First-principles data

- Sm2Mn10Ir (space group I4/mmm, tetragonal): GGA-PBE E_f 0.15 eV/atom
- Zr3Si3N8 (space group C2, monoclinic), P = 8 GPa: HSE06@PBE calculated lowest direct band-gap energy E_dir 2.810 eV
- GaAl2BAs4 (space group Cm, monoclinic), P = 3 GPa: GGA-PBE V/N 20.3 Å³/atom
- ordered CdSe0.5S0.5 (space group Pmn21, orthorhombic), (001) biaxial strain, ε = +0.5%: GGA-PBE distance from selenium to the furthest atom in its first coordination sphere 2.686 Å, ε_⊥ (normal to the (001) plane) -0.704 %
- Pb3CdSn2S6 (space group Cmmm): GGA-PBEsol V/N 24.1 Å³/atom
- AlSb (space group F-43m): GGA-PBEsol K_0 54 GPa; vs measured: bulk modulus 58.2 GPa
- As4Se3S3, sheet: r²SCAN+rVV10 calculated lowest direct band-gap energy E_dir 2.167 eV
- orthorhombic perovskite BTO, (010) biaxial strain, ε = -1%: HSE calculated energy band gap 3.58 eV; vs measured: unstrained BaTiO3 (perovskite, P4mm): band gap 3.3 eV (approximate)